| crystal | symmetry | method | result | measured |
|---|---|---|---|---|
| CsErNb6Br18 | P-31c | r²SCAN+rVV10 | nearest-neighbour Nb–Br distance 2.59 Å; nearest-neighbour Er–Br distance 2.78 Å; nearest-neighbour Cs–Br distance 3.93 Å | - |
| LiMnIn2Br5 | Cmc21 | r²SCAN+U+rVV10 | electron effective mass m* 0.58 m_e | - |
| C10H10N4O3 | #5 | r²SCAN+rVV10 | hole effective mass along b 2.9 m_e; hole mass 17° off the bc-plane normal 3.0 m_e; effective hole mass along a direction tilted 17° from the c axis 5.0 m_e | - |
| EuAuP | #194 | r2SCAN meta-GGA | interband contribution to ε2 at 0.5 eV 32; interband contribution to ε2 at 0.75 eV 23; interband contribution to ε2 at 1 eV 14; interband contribution to ε2 at 1.25 eV 7.7; interband contribution to ε2 at 1.5 eV 7.4; interband contribution to ε2 at 2 eV 11 | - |
| SrIr2O6 | #162 | r2SCAN meta-GGA | mean atoms-in-molecules (AIM) basin volume for Sr 17.8 Å^3; mean atoms-in-molecules (AIM) basin volume for Ir 11.8 Å^3; mean atoms-in-molecules (AIM) basin volume for O 14.2 Å^3 | - |
| ScPdGe | Pnma | r2SCAN meta-GGA | product of resistivity and electron mean free path along the least favourable axis 27.9 ×10⁻¹⁶ Ω m² | - |
| MnNi4Zn7 | #2 | r2SCAN meta-GGA | Mn 3d contribution to N(EF) in states per eV per Mn atom 0.60; Ni 3d contribution to N(EF) in states per eV per Ni atom 0.62; Zn 3d contribution to N(EF) in states per eV per Zn atom 0.012 | - |
| SrI2·6H2O | #150 | r²SCAN+rVV10 shifted to the HSE06 gap | long-wavelength refractive index 1.68; ε∞ 2.82; real part of the complex refractive index at 589 nm 1.71; birefringence Δn at long wavelengths 0.052; Δn at 589 nm 0.053; Abbe number 33 | refractive index = 1.649 (powder, at 589 nm, in the basal plane, grain immersion in white light) |
| Zr3Al2 | #127 | r2SCAN meta-GGA | R(450 nm) 43 %; R(550 nm) 42 %; R(633 nm) 44 %; R(650 nm) 45 % | - |
| Ba3Ce2O6 | #12 | HSE06 hybrid DFT | calculated minimum direct band gap 1.15 eV | - |
| Ti6Co5Ir | Immm | r2SCAN meta-GGA | n(Ti 3d) per atom summed over filled states 2.9; centre of gravity of the occupied Ti 3d states with respect to the Fermi energy -2.41 eV; n(Co 3d) per atom summed over filled states 7.8; centre of gravity of the occupied Co 3d states with respect to the Fermi energy -2.64 eV; n(Ir 5d) per atom summed over filled states 7.9; centre of gravity of the occupied Ir 5d states with respect to the Fermi energy -3.97 eV | - |
| YGaI | P-3m1 | r²SCAN+rVV10 | N(EF) 0.21 per eV per atom | - |
| Sr2ZnAs2 | #72 | r²SCAN+rVV10 | atomic volume 26.6 A^3/atom | - |
| Ba6Sn2NF | #225 | r²SCAN+rVV10 | absorption cross section per particle volume (C_abs/V) for a small sphere immersed in water, 400 to 700 nm 17 μm²/μm³; absorption cross section per particle volume (C_abs/V) for a small sphere immersed in water, 700 to 1350 nm 5.3 μm²/μm³ | - |
| Ba2NiPdO5 | Cmc21 | r²SCAN+U | ωp 1.38 eV; root mean square (RMS) electron velocity on the Fermi surface 2.73 ×10⁵ m/s; ρ·λ 73.0 ×10⁻¹⁶ Ω m²; ωp,min 0.09 eV; max. plasma freq. 2.33 eV; best-axis ρλ 26.1 ×10⁻¹⁶ Ω m² | - |
| Ba3Al2(HPO3)6 | #148 | r2SCAN meta-GGA | mean Bader charge on barium atoms 1.70 e; mean Bader charge on aluminum atoms 2.63 e; mean Bader charge on hydrogen atoms -0.60 e; mean Bader charge on phosphorus atoms 3.68 e; mean Bader charge on oxygen atoms -1.60 e | - |
| Sr2Pt6AlP | #166 | r2SCAN meta-GGA | Sr-site Vzz -2.41 ×10²¹ V/m²; electric field gradient asymmetry η at the strontium nucleus 0.00; modulus of the strontium nuclear quadrupole coupling e²Qq/h 17.7 MHz; highest ν_NQR(Sr) 2.96 MHz; Al-site Vzz -4.58 ×10²¹ V/m²; electric field gradient asymmetry η at the aluminum nucleus 0.00 | - |
| Sc2Rh5SiB2 | #127 | r2SCAN meta-GGA | real part of the dielectric constant at a wavelength of 633 nm 7.3; imaginary part of the dielectric function at 633 nm 18 | - |
| Rb3HgGe2Br9 | #164 | r²SCAN+rVV10 | calculated VBM–CBM gap 0.65 eV | - |
| SrRhCu2 | #166 | r2SCAN meta-GGA | width of the hyperbolic region 0.00 eV; mean interband ε″ (800–2500 nm) 19 | - |
| HfNi2Zn3 | #191 | r2SCAN meta-GGA | lightness in the CIE L*a*b* color space 76; a* (CIELAB colour) 1; color parameter b* 2; C* 2 | - |
| NaFe(SeO3)2 | #62 | r²SCAN+U | energy separation to the next valence band of the same spin 0.00 eV | - |
| Rb2MgVF6 | #225 | r²SCAN+U | ΔHf -3.32 eV per atom | - |
| Li4Np3Se8 | #166 | r²SCAN+rVV10 | ΔHf -1.48 eV per atom | - |